Computed values

compound	symmetry	case	measured	method	bulk modulus K [GPa]
ZrCo$_{2}$Si$_{2}$	I4/mmm	20 GPa	-	DFT-PBEsol	284
double perovskite cesium silver indium bromide	-	in the unit cell of Cs$_{2}$AgBiBr$_{6}$	-	DFT (r2SCAN)	17
AlB2-type lutetium diboride	P6/mmm	-	-	PET-OMAD-S (machine-learned potential)	178
ordered Mg$_{0.5}$Zn$_{0.5}$O	R$\bar{3}$m	-	-	PET-OMAD-S (machine-learned potential)	175
GaBP$_{2}$	P$\bar{4}$m2	-	-	PET-MAD-S 1.6 (machine-learned potential)	117
Al$_{2}$InBN$_{4}$	P$\bar{4}$2m	-1% [001] uniaxial strain	-	DFT-PBEsol	213
Ta4AsP3	C2	-	-	DFT-PBEsol	213
NaH	Fm-3m	at 6 GPa	NaH (NaCl, Fm-3m) at ambient pressure: bulk modulus = 19 GPa	DFT-PBEsol	45
L12 In$_{3}$Y	-	-	-	PET-OMAD-S (machine-learned potential)	60
BiAu$_{2}$	Fd$\bar{3}$m	-	-	PET-OMAD-S (machine-learned potential)	120
c-boron phosphide	-	ε$_{biax}$ = +1.5% in the (110) plane	unstrained BP (cubic, F-43m): bulk modulus = 165 GPa	DFT-PBEsol	153
B2 ruthenium aluminide	Pm$\bar{3}$m	3 GPa	RuAl (Pm-3m) at ambient pressure: bulk modulus = 208 GPa	PET-OMAD-S (machine-learned potential)	218
ordered Hf$_{0.25}$Ti$_{0.75}$C	P4/mmm	-	-	PET-MAD-S 1.6 (machine-learned potential)	229
AlAg$_{2}$Sc	Fm$\bar{3}$m	-	-	DFT-PBEsol	107
AlInSc$_{2}$N$_{4}$	R3m	-	-	DFT-PBEsol	213
half-Heusler PtHfGe	F$\bar{4}$3m	+0.8% [001] uniaxial strain	-	DFT-PBEsol	163
AlCuPt$_{2}$	I$\bar{4}$m2	-	-	SevenNet-l3i5 (machine-learned potential)	187
Cu$_{2}$AgTi	I$\bar{4}$m2	-	-	PET-OMat-S (machine-learned potential)	126
rock-salt InP	Fm-3m	-	bulk modulus = 130 GPa (NaCl, high-pressure phase, extrapolated to zero pressure, ADXD)	PET-OMAD-S (machine-learned potential)	80
SnCuAg$_{2}$	I$\bar{4}$m2	-	-	DFT (r2SCAN)	96
HfSiC$_{2}$	P3m1	-	-	DFT-PBEsol	173
ordered K$_{0.25}$Na$_{0.75}$I	Pm$\bar{3}$m	-	-	DFT-PBEsol	16
chalcopyrite lithium indium telluride	I$\bar{4}$2d	-	-	PET-OMAD-S (machine-learned potential)	27
L12 SnPt$_{3}$	Pm$\bar{3}$m	6 GPa	-	DFT-PBEsol	263
TaHf$_{2}$C$_{2}$N	P3m1	-	-	DFT (r2SCAN)	277
B2NP	P-4m2	-	-	DFT-PBEsol	232
wurtzite HgS	P63mc	-	HgS (cinnabar, P3121): bulk modulus = 19.4 GPa (diamond-anvil powder XRD)	DFT-PBEsol	60
Zr$_{2}$LuB$_{6}$	R$\bar{3}$m	-	-	DFT-PBEsol	230
4H hexagonal silver	-	-	Ag (Fm-3m): bulk modulus = 100 GPa (approximate value)	DFT-PBEsol	121
NaSbSe$_{2}$	R$\bar{3}$m	-	-	DFT-PBEsol	39
rock-salt strontium oxide	-	12 GPa	SrO (Fm-3m) at ambient pressure: bulk modulus = 88 GPa (ultrasonics)	DFT-PBE	136
zinc-blende aluminum arsenide	-	2 GPa	AlAs (F-43m) at ambient pressure: bulk modulus = 74 GPa (X-ray diffraction in a diamond anvil cell)	DFT-PBEsol	81